C4H14Cl2N2S2Te (P-1): calculated and measured properties

Volume. Experiment gives 12.28 Å³/atom (183 K, diffraction). Calculations give 11.92 Å³/atom with r2SCAN+rVV10.